First-principles data

* zinc-blende gallium arsenide (space group F-43m, cubic), ε = +1.6% along [110], all other strain components zero: PBE (remark: without LO-TO splitting) highest zone-center phonon frequency 246 cm⁻¹ [experiment: unstrained GaAs (F-43m): highest zone-centre phonon 269.1 cm⁻¹ (polycrystal, 295 K, micro-Raman)]
* Rb2Au2Zr2PN3 (space group Fmm2): PET-OMAD-S (machine-learned potential) (remark: without LO-TO splitting) highest zone-center phonon frequency 749 cm⁻¹
* ScYTa2O8 (space group C2, monoclinic): MACE-MPA-0 (machine-learned potential) (remark: without LO-TO splitting) highest zone-center phonon frequency 784 cm⁻¹
* KScNb2O6 (space group P4/mmm, tetragonal): PBE (remark: without LO-TO splitting) highest zone-center phonon frequency 755 cm⁻¹
* CoNiGeSi (space group Pmn21, orthorhombic): SevenNet-0 (machine-learned potential) (remark: without LO-TO splitting) highest zone-center phonon frequency 348 cm⁻¹
* zinc-blende InP (space group F-43m), +1.6% uniaxial strain along [001]: GFN1-xTB (tight binding) (remark: without LO-TO splitting) highest zone-center phonon frequency 332 cm⁻¹ [experiment: unstrained InP (zinc blende, F-43m): highest zone-centre phonon 305 cm⁻¹ (single crystal, 300 K, Raman scattering)]
* rock-salt cesium bromide: LDA (remark: without LO-TO splitting) highest zone-center phonon frequency 84 cm⁻¹ [experiment: CsBr (Pm-3m): highest zone-centre phonon 76.39 cm⁻¹ (measured phonon dispersion)]
* Cs2LiBiBr6 (space group P4/mmm, tetragonal): SevenNet-0 (machine-learned potential) (remark: without LO-TO splitting) highest zone-center phonon frequency 173 cm⁻¹
* Ni6InAs (space group P4/mmm, tetragonal): PBE (remark: without LO-TO splitting) highest zone-center phonon frequency 274 cm⁻¹
* ordered In0.5Ga0.5As (space group R3m, rhombohedral), keeping the InGaSb2 lattice: PBE (remark: without LO-TO splitting) highest zone-center phonon frequency 175 cm⁻¹
* Zn3S2Se (space group I-4m2, tetragonal): PBEsol (remark: without LO-TO splitting) highest zone-center phonon frequency 321 cm⁻¹
* HfWO5 (space group Amm2, orthorhombic): SevenNet-0 (machine-learned potential) (remark: without LO-TO splitting) highest zone-center phonon frequency 879 cm⁻¹
* lanthanum oxychloride (LaOCl) (space group P4/nmm, tetragonal), keeping the YOCl lattice: PBE (remark: without LO-TO splitting) highest zone-center phonon frequency 505 cm⁻¹
* BAlN2 (space group C2, monoclinic): PBEsol (remark: without LO-TO splitting) highest zone-center phonon frequency 1301 cm⁻¹
* CsCl-type TiRu: PET-OMat-S (machine-learned potential) (remark: without LO-TO splitting) highest zone-center phonon frequency 214 cm⁻¹
* YScN2 (space group P4/mmm): PET-OMat-S (machine-learned potential) (remark: without LO-TO splitting) highest zone-center phonon frequency 508 cm⁻¹
* mackinawite (iron(II) sulfide): LDA (remark: without LO-TO splitting) highest zone-center phonon frequency 444 cm⁻¹
* Cu2O (space group Pn-3m): PET-OMat-S (machine-learned potential) (remark: without LO-TO splitting) highest zone-center phonon frequency 618 cm⁻¹ [experiment: highest zone-centre phonon 79 meV (Γ4- (Γ15-) mode)]
* LiAgPtSn (space group F-43m, cubic): LDA (remark: without LO-TO splitting) highest zone-center phonon frequency 348 cm⁻¹
* CuCo2AlO4 (space group C2/m): PET-OMAD-S (machine-learned potential) (remark: without LO-TO splitting) highest zone-center phonon frequency 620 cm⁻¹
* ordered Mg0.5Zn0.5Se (space group P3m1, trigonal), +0.8% equibiaxial strain in (0001): PET-MAD-S 1.6 (machine-learned potential) (remark: without LO-TO splitting) highest zone-center phonon frequency 290 cm⁻¹
* Zn2SSe (space group R3m), -0.8% uniaxial strain along [0001]: PBEsol (remark: without LO-TO splitting) highest zone-center phonon frequency 305 cm⁻¹
* AgO4I (space group I-42m, tetragonal), +1% equibiaxial strain in (001): vdW-DF-C09 (remark: without LO-TO splitting) highest zone-center phonon frequency 659 cm⁻¹
* 1T-hafnium disulfide: rev-vdW-DF2 (remark: without LO-TO splitting) highest zone-center phonon frequency 329 cm⁻¹ [experiment: highest zone-centre phonon 337.4 cm⁻¹ (1T, single crystal, 300 K, Raman scattering)]
* MgPb (space group Pmma, orthorhombic): EAM (force field) (remark: doubtful: it relaxed to a cell whose proportions differ from the given one's by over 8%; without LO-TO splitting) highest zone-center phonon frequency 188 cm⁻¹
* ordered GaTe0.5Se0.5, 2D form, uniaxially strained by +4.5% along a shortest lattice vector: PBE (remark: without LO-TO splitting) highest zone-center phonon frequency 277 cm⁻¹
* LaAl2BO6 (space group R32, rhombohedral): MACE-MPA-0 (machine-learned potential) (remark: without LO-TO splitting) highest zone-center phonon frequency 890 cm⁻¹
* Fe3CoMnNi (space group P4mm, tetragonal): MACE-MPA-0 (machine-learned potential) (remark: without LO-TO splitting) highest zone-center phonon frequency 247 cm⁻¹
* cooperite (platinum(II) sulfide), +5.4% shear, axes [110] and [001]: PET-OMAD-S (machine-learned potential) (remark: without LO-TO splitting) highest zone-center phonon frequency 459 cm⁻¹
* Ga5Al2SbAs6 (space group R3m, rhombohedral): SevenNet-0 (machine-learned potential) (remark: without LO-TO splitting) highest zone-center phonon frequency 330 cm⁻¹
* rock-salt tin antimonide (space group Fm-3m, cubic), +2.4% equibiaxial strain in (001): PBE+D3(BJ) (remark: without LO-TO splitting) highest zone-center phonon frequency 109 cm⁻¹
* YScAlN3 (space group I4mm, tetragonal): SevenNet-0+D3(BJ) (machine-learned potential) (remark: without LO-TO splitting) highest zone-center phonon frequency 725 cm⁻¹